Computed values

Calculations on Nb4ZnAlC2 (P-6m2) with r²SCAN yield a unit-cell parameter a of 3.129 angstrom and a lattice parameter c of 13.77 angstrom.
Calculations on the point defect Hf$_{Ti}$ (next to 12 Nb and 2 Ti) in Ti$_{3}$Nb$_{13}$ intermetallic (Amm2) (1/6 substitution) with r²SCAN yield a unit-cell parameter a of 6.625 angstrom, a cell length b of 9.333 angstrom, a lattice parameter c of 9.320 angstrom, an avg. dopant–NN distance (14 neighbors) of 3.095 angstrom and a ΔV$_{atom}$/V$_{atom}$ of 0.849 %.
With HSE06, we obtain for the calcium lead tin oxide Ca$_{2}$PbSnO$_{6}$ (P2$_{1}$/c) a unit-cell parameter a of 5.579 angstrom, a cell length b of 5.779 angstrom, a lattice parameter c of 9.768 angstrom, a mass density of 6.450 g/cm³, a ⟨d$_{NN}$⟩ of 2.125 angstrom and a cell angle beta (conventional cell) of 124.8 deg.
Calculations on the point defect Co$_{Cu}$ in fcc Cu (dopant: Co, 12.5%) with r²SCAN yield a unit-cell parameter a of 3.587 angstrom, an avg. dopant–NN distance (12 neighbors) of 2.536 angstrom and a ΔV$_{atom}$/V$_{atom}$ of 0.609 %.
With HSE06, we obtain for the point defect P$_{O}$ (2-fold site) in RbIO$_{3}$ (Pmn2$_{1}$) (1/24 substitution) a unit-cell parameter a of 6.494 angstrom, a cell length b of 4.785 angstrom, a lattice parameter c of 6.607 angstrom, an avg. dopant–NN distance of 2.366 angstrom and a ΔV$_{atom}$/V$_{atom}$ of 6.890 %.
Calculations on a sheet of YSiTe$_{3}$ with r²SCAN yield a unit-cell parameter a of 7.302 angstrom and a thickness t measured between outermost atomic centres of 3.853 angstrom.
With r²SCAN, we obtain for Mn$_{2}$Fe$_{3}$Ni$_{3}$ intermetallic (P4mm) a unit-cell parameter a of 3.603 angstrom and a lattice parameter c of 7.382 angstrom.
With r²SCAN, we obtain for TaMoIr$_{3}$Co$_{3}$ intermetallic (Amm2) (remark: doubtful: the cells may be in different spin or electronic states, so their differences needn't come from the stated change) a unit-cell parameter a of 4.277 angstrom, a cell length b of 5.395 angstrom, a lattice parameter c of 9.171 angstrom, a mass density of 16.17 g/cm³, a ⟨d$_{NN}$⟩ of 2.560 angstrom and an average nearest-neighbor distance around Mo (CN = 12) of 2.663 angstrom.
Calculations on the point defect Zn$_{Ga}$ in LaRhPdGa$_{2}$ intermetallic (I$\bar{4}$m2) (1/10 substitution) with r²SCAN yield a unit-cell parameter a of 4.253 angstrom, a lattice parameter c of 10.55 angstrom, an avg. dopant–NN distance (5 neighbors) of 2.547 angstrom and a ΔV$_{atom}$/V$_{atom}$ of -0.188 %.
Calculations on HfPtAl (P-62c) with r²SCAN yield a unit-cell parameter a of 7.096 angstrom and a lattice parameter c of 7.168 angstrom. Experiment gives it a = 7.092, c = 7.115 Å (polycrystal, X-ray powder diffraction).
Calculations on the point defect Nb$_{Fe}$ in CsCl-type FeAl (1/16 substitution) with r²SCAN (remark: doubtful) yield a unit-cell parameter a of 2.949 angstrom, an avg. dopant–NN distance (8 neighbors) of 2.727 angstrom and a ΔV$_{atom}$/V$_{atom}$ of 10.73 %.
Calculations on the point defect Fe$_{Mn}$ (4-fold site) in manganese nickel sulfide Mn$_{5}$NiS$_{8}$ (I$\bar{4}$m2) (1/10 substitution) with PBEsol yield a unit-cell parameter a of 6.681 angstrom, a lattice parameter c of 9.465 angstrom, an avg. dopant–NN distance (4 neighbors) of 2.119 angstrom and a ΔV$_{atom}$/V$_{atom}$ of -0.892 %.
Calculations on the point defect S$_{Te}$ in niobium telluride Nb$_{3}$Te$_{2}$ (I4/mmm) (1/10 substitution) with r2SCAN+D3(BJ) yield a unit-cell parameter a of 3.475 angstrom, a lattice parameter c of 18.12 angstrom, an avg. dopant–NN distance (5 neighbors) of 2.586 angstrom and a ΔV$_{atom}$/V$_{atom}$ of -1.548 %.
With r²SCAN, we obtain for Cd$_{5}$BeS$_{3}$Te$_{3}$ (Cm) a unit-cell parameter a of 16.09 angstrom, a cell length b of 4.301 angstrom, a lattice parameter c of 9.954 angstrom, a mass density of 5.244 g/cm³, a ⟨d$_{NN}$⟩ of 2.496 angstrom and a cell angle beta (conventional cell) of 105.1 deg.
With HSE06, we obtain for the point defect Pd$_{Mg}$ in MgSiO$_{3}$ post-perovskite (Cmcm) (1/12 substitution) a unit-cell parameter a of 2.684 angstrom, a cell length b of 9.175 angstrom, a lattice parameter c of 6.677 angstrom, an avg. dopant–NN distance (8 neighbors) of 2.285 angstrom and a ΔV$_{atom}$/V$_{atom}$ of 1.623 %.
Calculations on Mo$_{3}$S$_{2}$Se$_{4}$ (Cm) with r2SCAN+D3(BJ) yield a unit-cell parameter a of 12.88 angstrom, a cell length b of 3.260 angstrom, a lattice parameter c of 9.873 angstrom, a mass density of 6.304 g/cm³, a ⟨d$_{NN}$⟩ of 2.456 angstrom and a cell angle beta (conventional cell) of 122.0 deg.
Calculations on the vanadium boride VB (Pnma) with r²SCAN yield a unit-cell parameter a of 5.648 angstrom, a cell length b of 2.966 angstrom and a lattice parameter c of 4.295 angstrom.
Calculations on FeAl$_{2}$ intermetallic (Fddd) with r²SCAN yield a unit-cell parameter a of 4.592 angstrom, a cell length b of 7.691 angstrom and a lattice parameter c of 8.518 angstrom.
With r²SCAN, we obtain for Ag$_{2}$InAsTe$_{4}$ (I$\bar{4}$) a unit-cell parameter a of 6.564 angstrom and a lattice parameter c of 12.60 angstrom.
Calculations on Ba2Li2HfS5 (C2/m) with PBEsol yield a unit-cell parameter a of 13.47 angstrom, a cell length b of 3.957 angstrom, a lattice parameter c of 9.611 angstrom, a mass density of 4.638 g/cm³, a ⟨d$_{NN}$⟩ of 2.527 angstrom and an average nearest-neighbor distance around Li (CN = 4) of 2.389 angstrom.
Calculations on N$_{2}$H$_{3}$I$_{3}$ (P2$_{1}$/m) with r2SCAN+D3(BJ) yield a unit-cell parameter a of 6.227 angstrom, a cell length b of 7.534 angstrom and a lattice parameter c of 7.080 angstrom.
With r²SCAN, we obtain for the magnesium cadmium mercury sulfide MgCdHgS$_{3}$ (Cm) a unit-cell parameter a of 21.38 angstrom, a cell length b of 4.130 angstrom and a lattice parameter c of 6.707 angstrom.
With HSE06, we obtain for the gallium iodide GaI$_{2}$ (C2) a unit-cell parameter a of 11.10 angstrom and a lattice parameter c of 7.266 angstrom.
Calculations on the point defect Cd$_{Fe}$ in α-FeSi$_{2}$ (1/8 substitution) with PBEsol yield a unit-cell parameter a of 2.740 angstrom, a lattice parameter c of 5.151 angstrom, an avg. dopant–NN distance (8 neighbors) of 2.586 angstrom and a ΔV$_{atom}$/V$_{atom}$ of 5.574 %.